cubic TaC by PBEsol -> DOS within ~0.4 eV of E_F 0.310 states/eV per atom, intraband plasma frequency ω_p (isotropic average) 8.287 eV, ρ_0λ averaged over transport directions 6.964 10⁻¹⁶ Ω m²; vs expt.: plasma energy 7.9 eV (fit to optical phase data)
NiOs3Al4 (space group Im-3m) by PBEsol -> DOS within ~0.4 eV of E_F 0.620 states/eV per atom, Hill shear modulus 104.7 GPa, E_VRH 273.1 GPa, largest normal-mode wavenumber at the simulation cell's Brillouin-zone center 380.1 cm⁻¹, mixing energy relative to OsAl and NiAl in the Pm-3m structure -3.624 meV atom⁻¹, polycrystalline Poisson's ratio ν (Hill average) 0.305
hexagonal VB2 by rev-vdW-DF2 -> DOS within ~0.4 eV of E_F 0.390 states/eV per atom
CsCl-type TaMo, 1/1 SL by r2SCAN -> DOS within ~0.4 eV of E_F 0.664 states/eV per atom, intraband plasma frequency ω_p (isotropic average) 8.036 eV, ρ_0λ averaged over transport directions 6.902 10⁻¹⁶ Ω m²
CaTl (space group #166) by optB88-vdW -> DOS within ~0.4 eV of E_F 0.511 states/eV per atom
Ba (space group #139) by PBE -> DOS within ~0.4 eV of E_F 1.487 states/eV per atom, E − E_bcc 0.01 meV atom⁻¹
L12 TiRh3 by PBEsol -> DOS within ~0.4 eV of E_F 0.895 states/eV per atom, Hill shear modulus 145.3 GPa, E_VRH 367.6 GPa, c11 390.1 GPa, c12 196.2 GPa, c44 190.5 GPa
Nb by LAK -> DOS within ~0.4 eV of E_F 1.400 states/eV per atom
pyrite-type PdSb2, in the AuSb2 lattice by PBE -> DOS within ~0.4 eV of E_F 0.459 states/eV per atom
Pd (space group Fm-3m) by PBE (remark: doubtful) -> DOS within ~0.4 eV of E_F 1.667 states/eV per atom
B2 IrAl (space group Pm-3m) by LDA (remark: doubtful) -> DOS within ~0.4 eV of E_F 0.257 states/eV per atom
Mg2AgAuSb2 (space group #115) by optB88-vdW -> DOS within ~0.4 eV of E_F 0.155 states/eV per atom
SrPd2P2 (space group #69) by PBEsol -> DOS within ~0.4 eV of E_F 0.387 states/eV per atom, Hill shear modulus 57.02 GPa, E_VRH 147.4 GPa, polycrystalline Poisson's ratio ν (Hill average) 0.293, longitudinal wave speed c_L in a polycrystal 5.267 km/s, transverse acoustic velocity v_T in polycrystalline form 2.852 km/s
La2PTe (space group P4/mmm) by optB88-vdW (remark: doubtful) -> DOS within ~0.4 eV of E_F 0.386 states/eV per atom
Cu by PBEsol -> DOS within ~0.4 eV of E_F 0.326 states/eV per atom, Hill shear modulus 59.13 GPa, E_VRH 158.5 GPa, c11 206.0 GPa, c12 145.6 GPa, c44 92.49 GPa; vs expt.: shear modulus 48.3 GPa (293 K, isotropic aggregate), Young's modulus 117 GPa (bulk material), C11 170 GPa (fcc, single crystal, 298 K), C12 121 GPa (single crystal, 300 K), C44 75.4 GPa (at room temperature, by averaging published measurements, on single crystals)
Li2MgAg3 (space group #164) by PW91 -> DOS within ~0.4 eV of E_F 0.310 states/eV per atom
ZrTaC2 (space group #123), 1/1 SL by LDA -> DOS within ~0.4 eV of E_F 0.281 states/eV per atom
pyrite-type PtSb2 (space group Pa-3) by PBE -> DOS within ~0.4 eV of E_F 0.158 states/eV per atom
B1 ScS by LDA -> DOS within ~0.4 eV of E_F 0.492 states/eV per atom, Hill shear modulus 62.85 GPa, E_VRH 160.5 GPa, c11 291.4 GPa, c12 33.90 GPa, c44 37.14 GPa
ZrInN2 (space group P4/mmm) by PBEsol -> DOS within ~0.4 eV of E_F 0.286 states/eV per atom, Hill shear modulus 81.61 GPa, E_VRH 215.6 GPa, largest normal-mode wavenumber at the simulation cell's Brillouin-zone center 482.6 cm⁻¹, mixing energy relative to ZrN and InN in the Fm-3m structure 189.2 meV atom⁻¹, polycrystalline Poisson's ratio ν (Hill average) 0.321
Mo (space group Im-3m) by PBE -> DOS within ~0.4 eV of E_F 0.648 states/eV per atom
Hf4C3N (space group #221) by LDA (remark: doubtful) -> DOS within ~0.4 eV of E_F 0.180 states/eV per atom
ordered Zr0.5Ti0.5N (space group #123) by LDA -> DOS within ~0.4 eV of E_F 0.408 states/eV per atom, mixing energy relative to TiN and ZrN in the Fm-3m structure 89.65 meV atom⁻¹
ThCr2Si2-type ScCo2Si2 by SCAN -> DOS within ~0.4 eV of E_F 0.429 states/eV per atom
LaSn2Pb (space group #123) by PBEsol (remark: doubtful) -> DOS within ~0.4 eV of E_F 0.551 states/eV per atom